First-principles data

Calculations on As2Cu4Sr (space group R-3m) with DFT-r2SCAN yield a lattice constant a of 4.161 Å, a lattice constant c of 23.61 Å, a density ρ of 6.918 g/cm³, an average nearest-neighbor distance of 2.541 Å, a minimum distance from As to its nearest neighbors of 2.433 Å and a maximum distance from As to its first-shell neighbors of 3.143 Å. When As2Cu4Sr (R-3m) is measured, a = 4.203, c = 23.452 Å (diffraction).
With DFT-PBEsol, we obtain for O3SeZn (space group Pbca) (+1.5% strain applied along the [100] axis) a lattice constant a of 6.288 Å, a cell parameter along the b axis of 11.89 Å, a lattice constant c of 7.250 Å, a density ρ of 4.713 g/cm³, an average nearest-neighbor distance of 1.778 Å and a minimum distance from Se to its nearest neighbors of 1.714 Å. In experiments on O3SeZn (Pbca), a = 6.225, b = 11.976, c = 7.188 Å (diffraction, on the paper's own axes). In experiments on unstrained O3SeZn (α), the density is 3.94 g/cm³.
With DFT-PBEsol, we obtain for tetragonal As2BaFe2 (biaxial ε_∥ = +3%, (001) plane) a lattice constant a of 4.026 Å, a lattice constant c of 11.86 Å, a density ρ of 6.892 g/cm³, an average nearest-neighbor distance of 2.524 Å, a minimum distance from As to its nearest neighbors of 2.309 Å and a maximum distance from As to its first-shell neighbors of 2.309 Å. Experiment gives unstrained As2BaFe2 (tetragonal, I4/mmm) a = 3.957, c = 12.969 Å (175 K).
With DFT-PBEsol, we obtain for Mo4N6WZr (space group P3m1) (+1.2% strain applied along the [1-100] axis) a lattice constant a of 2.887 Å, a lattice constant c of 17.11 Å, a density ρ of 10.06 g/cm³, an average nearest-neighbor distance of 2.165 Å, a minimum distance from Mo to its nearest neighbors of 2.141 Å and a maximum distance from Mo to its first-shell neighbors of 2.207 Å.